Computed values

When a (310) slab of B2 NiBe (no spin) is calculated with r²SCAN, the γ$_{surf}$ is 2.8 J m⁻². When rock-salt SnAs (space group Fm$\bar{3}$m) (compare: structure) is calculated with LDA, the LDA equilibrium volume is 22.78 Å3/atom and the LDA formation energy is -0.089 eV/atom. Experiment gives BN (F-43m) a volume of 5.91 Å³/atom (diffraction). When BN (space group P3$_1$12) is calculated with r²SCAN+D4, the cell volume per atom is 9 Å3/atom. When CeNi2B2C (space group I4/mmm) is calculated with r²SCAN, the E$_f$ is -0.5 eV/atom. When minrecordite (CaZn(CO$_3$)$_2$) is calculated with r²SCAN, the cell volume per atom is 11 Å3/atom. When LaPtP (space group I4$_1$md) is calculated with r²SCAN, the net magnetization is 0.0 μ_B/atom. We ran r²SCAN+rVV10 on Li$_2$ThBi$_2$ (space group P$\bar{3}$m1) and found that its volumetric mass density is 7.82 g/cm3, its energy above the convex hull of competing phases is 6 meV atom⁻¹ and its atomization energy per atom is 3.64 eV/atom. When BaScGe (space group I4/mmm) is calculated with PBE, the net magnetization is 0.0 μ_B/atom. We ran r²SCAN+rVV10 on a (110) slab of Sr$_2$O(O$_2$) (space group P4/mmm) (remark: perhaps lowered by a distortion) and found that its γ$_{surf}$ is 0.8 J m⁻². When ThTeS (space group Pnma) is calculated with r²SCAN+rVV10, the calculated energy gap is 0.4 eV. We ran PBE on AcIr$_2$B$_2$ (space group Fddd) and found that its net magnetization is 0.0 μ_B/atom. When CoAuO$_2$ (space group P6$_3$/mmc) is calculated with r²SCAN+rVV10, the cell volume per atom is 11 Å3/atom. When SiC: 4H-SiC with 3 C, 1 P and 1 H added, and 1 Si removed, in charge state +1, structure a50b7a is calculated with PBEsol, the energy difference ΔE with respect to the starting configuration is 1.52 eV. When UAu$_4$Cd$_2$ (space group I4/mmm) is calculated with r²SCAN, the largest atom-resolved magnetic moment is 2.62 μB, the magnetization is 0.00 T, the modulus of the electron spin polarization P(E$_F$) is 0.0 % and the ferromagnetic stabilization energy relative to the lowest competing magnetic order is -10 meV per magnetic atom. We ran r²SCAN on a (101) slab of Rh$_2$Ge (space group Pnma) and found that its work function φ is 4.8 eV. We ran r²SCAN on CeCoC$_2$ (space group Amm2) and found that its volumetric mass density is 7.27 g/cm3, its energy above the convex hull of competing phases is 10 meV atom⁻¹, its atomization energy per atom is 6.30 eV/atom and its DOS at E$_F$ is 0.33 per eV per atom.